DFT results

Within PET-MAD-S 1.6 (machine-learned potential), Na$_2$AgBi$_3$S$_6$ (space group C2/m, No. 12) is found to have a mean atomic volume of 23 Å3/atom.
Within PET-OMat-S+D3(BJ) (machine-learned potential), WZ AlAs is found to have a mean atomic volume of 23 Å3/atom. As measured, AlAs (F-43m) has a volume of 22.67 Å³/atom (diffraction).
ZnNiPCl (space group I$\bar{4}$m2, No. 119) (at 6 GPa) was studied in PBE, where its mean atomic volume equals 16 Å3/atom.
lanarkite-type Pb$_2$MoO$_5$ (uniaxial strain ε = +1% along [010]) was studied in r²SCAN, where its mean atomic volume equals 18 Å3/atom. Experimentally, unstrained Pb2MoO5 (C2/m) has a volume of 17.19 Å³/atom (293 K, diffraction).
TiPb$_2$S$_6$ (space group P$\bar{3}$m1, No. 164) was studied in PET-OMAD-S+D3(BJ) (machine-learned potential), where its mean atomic volume equals 20 Å3/atom.
Ge$_4$TeSe$_3$ (space group R3m, No. 160) (at 4 GPa) was studied in MS2, where its mean atomic volume equals 22 Å3/atom.
Cu5FeSe6 (space group P3m1) (+3% biaxial strain in the (0001) plane) was studied in PET-OMat-S (machine-learned potential), where its mean atomic volume equals 21 Å3/atom.
Cd2Zn3S3Se2 (space group R3m) (+0.8% biaxial strain in the (0001) plane) was studied in SevenNet-0 (machine-learned potential), where its mean atomic volume equals 24 Å3/atom.
HfTaC2 (space group Cm) was studied in PBE, where its mean atomic volume equals 12 Å3/atom.
Within LDA, cubic perovskite cesium cadmium fluoride is found to have a mean atomic volume of 17 Å3/atom.
ThSi (space group P63/mmc) (-1.5% uniaxial strain along [0001]) was studied in PBEsol, where its mean atomic volume equals 32 Å3/atom. In experiments on unstrained ThSi (Pnma), the volume is 24.08 Å³/atom (diffraction).
Au7Ag (space group Pmmm) (+1.5% uniaxial strain along [001]) was studied in PBEsol, where its mean atomic volume equals 17 Å3/atom.
InGaP$_2$ (space group P3m1, No. 156) was studied in LDA, where its mean atomic volume equals 22 Å3/atom.
Zr4CdGeC2 (space group P-6m2) was studied in PET-MAD-S 1.6 (machine-learned potential), where its mean atomic volume equals 17 Å3/atom.
GaAlNP (space group P3m1) (+2% biaxial strain in the (0001) plane) was studied in LDA, where its mean atomic volume equals 15 Å3/atom.
Cd2SeTe (space group R3m) (+2.4% biaxial strain in the (0001) plane) was studied in bond-order (force field), where its mean atomic volume equals 32 Å3/atom.